Computed values

When Nb2Cu (space group I4/mcm, no. 140) is calculated with PET-MAD-S 1.6 (machine-learned potential), the atomic volume is 16 Å^3/atom. When LaRhNiSi2 (space group I-4m2, no. 119) is calculated with GGA-PBEsol, the atomic volume is 17 Å^3/atom. When Mo2As3 (space group C2/m, no. 12) is calculated with GGA-PBEsol, the atomic volume is 17 Å^3/atom. When LiMnIrO6 (space group P312, no. 149) is calculated with PET-OMat-S (machine-learned potential), the atomic volume is 11 Å^3/atom. When Ti4Zn2AlGa5 (space group Cm, no. 8) is calculated with HSE, the atomic volume is 15 Å^3/atom. When Sr3CaRh2Ag2N2 (space group Fmmm, no. 69) is calculated with GGA-PBEsol, the atomic volume is 21 Å^3/atom. We ran r²SCAN on BaAg3Sb2 (space group C2/m, no. 12) and found that its atomic volume is 26 Å^3/atom. We ran GGA-PBEsol on PtNi3 (space group R-3m) and found that its atomic volume is 12 Å^3/atom. We ran PBE0-1/3 on KLi2As (space group Pmmn, no. 59) and found that its atomic volume is 23 Å^3/atom. When Fe13CoIr2 (space group P4/mmm, no. 123) is calculated with r²SCAN, the atomic volume is 12 Å^3/atom. When TaPd6Zn (space group P4/mmm, no. 123) is calculated with GGA-PBEsol, the atomic volume is 15 Å^3/atom. We ran r²SCAN on CaMg5La2 (space group I4/mmm, no. 139) and found that its atomic volume is 29 Å^3/atom. We ran GGA-PBEsol on TaMo5Mn2Ru4 (space group I4mm, no. 107) and found that its atomic volume is 14 Å^3/atom. We ran PET-OMAD-S+D3(BJ) (machine-learned potential) on Sc3ZnN (space group R-3c, no. 167) and found that its atomic volume is 16 Å^3/atom. We ran PET-OMAD-S (machine-learned potential) on Au4Al (space group Cmmm) and found that its atomic volume is 18 Å^3/atom. Measurements on Au4Al (P213) find a volume of 16.59 Å³/atom (diffraction). When CaInN (space group P4/nmm, no. 129) is calculated with r²SCAN, the atomic volume is 18 Å^3/atom.